First-principles data

When cubic Zr3Cu3O in Fd-3m, no. 227 is calculated with r²SCAN, the cell volume per atom is 14.8 A^3/atom.
When cubic BaSrPdAg in F-43m, no. 216 is calculated with r²SCAN, the cell volume per atom is 29.4 A^3/atom.
When orthorhombic Sc2HfRh3Ge3 in Amm2, no. 38 is calculated with r²SCAN, the cell volume per atom is 16.4 A^3/atom.
When tetragonal ScIrPdGa in I-4m2, no. 119 is calculated with r²SCAN, the cell volume per atom is 15.4 A^3/atom.
When tetragonal YBi2O4At in P4/mmm, no. 123 is calculated with r²SCAN, the cell volume per atom is 18.9 A^3/atom.
We ran r2SCAN+rVV10 on tetragonal Ba4AuZn in P4/mmm, no. 123 and found that its cell volume per atom is 41.7 A^3/atom.
When orthorhombic Cr3Mn3B4 in Amm2, no. 38 is calculated with r²SCAN, the cell volume per atom is 9.0 A^3/atom.
When SrMg5Si2 in Immm is calculated with r²SCAN, the cell volume per atom is 23.0 A^3/atom.
We ran r²SCAN on rhombohedral Ca3MnNb3N8 in R-3m, no. 166 and found that its cell volume per atom is 12.4 A^3/atom.
When tetragonal BaMgAgBi2 in I-4m2, no. 119 is calculated with r2SCAN+rVV10, the cell volume per atom is 30.2 A^3/atom.
When trigonal Ba2CuPtO6 in P-3m1, no. 164 is calculated with r2SCAN+U, the cell volume per atom is 14.4 A^3/atom.
We ran r²SCAN on monoclinic Pd6Ag3Ge in P2_1/m, no. 11 and found that its cell volume per atom is 15.7 A^3/atom.
We ran r2SCAN+rVV10 on hexagonal KLuTe2 in P6_3/mmc, no. 194 and found that its cell volume per atom is 33.8 A^3/atom.
We ran r²SCAN on orthorhombic Ag2WO2F4 in Pbcn, no. 60 and found that its cell volume per atom is 15.2 A^3/atom.
We ran r2SCAN+U on triclinic AgCu2RuF8 in P-1, no. 2 and found that its cell volume per atom is 13.1 A^3/atom.
We ran r²SCAN on CuGa3 in P4/mmm and found that its cell volume per atom is 15.5 A^3/atom.
When Sr2(CN2)ICl in Cm is calculated with r²SCAN, the cell volume per atom is 25.2 A^3/atom.
We ran r²SCAN on orthorhombic LaInSnGe in Pmmm, no. 47 and found that its cell volume per atom is 25.5 A^3/atom.
When monoclinic C4H4Br2O4 in P2_1/c, no. 14 is calculated with r2SCAN+rVV10, the cell volume per atom is 12.5 A^3/atom. In experiments on it, the volume is 13.29 Å³/atom (173 K, diffraction).
When tetragonal Ta2RuAu in I4/mmm, no. 139 is calculated with r²SCAN, the cell volume per atom is 16.3 A^3/atom.
When Li4YbN2 in I41/amd is calculated with r²SCAN, the cell volume per atom is 12.4 A^3/atom.
When tetragonal ZrGa2Ge in I4/mmm, no. 139 is calculated with r²SCAN, the cell volume per atom is 17.3 A^3/atom.
We ran r²SCAN on orthorhombic NbBeSi in Pnma, no. 62 and found that its cell volume per atom is 12.6 A^3/atom.
We ran r²SCAN on orthorhombic CaIr5Zn7 in Imm2, no. 44 and found that its cell volume per atom is 15.7 A^3/atom.
We ran r2SCAN+U on CoP4O12 in C2/c and found that its cell volume per atom is 12.2 A^3/atom.
We ran r2SCAN+rVV10 on monoclinic SrIn2As2 in P2_1/m, no. 11 and found that its cell volume per atom is 27.7 A^3/atom.
We ran r²SCAN on Y7Sn3C2 in I4/mmm and found that its cell volume per atom is 25.0 A^3/atom.
We ran r²SCAN on orthorhombic Ba3CrN4 in Pbca, no. 61 and found that its cell volume per atom is 19.9 A^3/atom.
We ran r²SCAN on orthorhombic AuGa in Pnma, no. 62 and found that its cell volume per atom is 17.8 A^3/atom. In experiments on AuGa (Pnma), the volume is 17.14 Å³/atom (diffraction).
When tetragonal CoPt6Cu in P4/mmm, no. 123 is calculated with r²SCAN, the cell volume per atom is 14.4 A^3/atom.
We ran r²SCAN on triclinic CsC2N7O6 in P-1, no. 2 and found that its cell volume per atom is 14.8 A^3/atom. When it is measured, the volume is 14.18 Å³/atom (100 K, diffraction).
We ran r²SCAN on tetragonal NaCu2AcF8 in I422, no. 97 and found that its cell volume per atom is 13.9 A^3/atom.